Computed values

heazlewoodite (nickel subsulfide) by r²SCAN -> 300 K lattice-scattering resistivity in the basal plane 18.03 uOhm cm, phonon-limited electrical resistivity ρc at 300 K 18.71 uOhm cm, e-ph coupling constant 0.166, 300 K electron mean free path 10.76 nm
ordered In0.5Ga0.5P (P3m1, trigonal), 1.5 GPa by GGA-PBEsol (remark: without LO-TO splitting) -> highest optical phonon frequency at Γ 362 cm-1 [experiment: In0.5Ga0.5P (alloy, F-43m) at ambient pressure: highest zone-centre phonon 372 cm⁻¹ (infrared transmission)]